DFT results

K4CdP2 (space group R-3m), on the lattice of K4ZnP2 / PBE (remark: without LO-TO splitting) / highest-frequency Γ mode without LO–TO splitting 351 cm⁻¹; vs experiment: unstrained K4CdP2 (R-3m): highest zone-centre phonon = 355 cm⁻¹ (powder, far-infrared absorption)